Computed values

chalcopyrite-type zinc silicon phosphide, Se replacing Si, substitution level 1/8 by GGA-PBEsol -> calculated max. energy gap near E_F 0.259 eV, calculated E_gap (HOMO-LUMO) 0.259 eV [lab value: ZnSiP2 (chalcopyrite, I-42d): band gap 2.1 eV (earlier experiments on single crystals)]
Al1 As3 In2 (Pm, no. 6) by OFR2 -> calculated max. energy gap near E_F 0.458 eV, calculated E_gap (HOMO-LUMO) 0.458 eV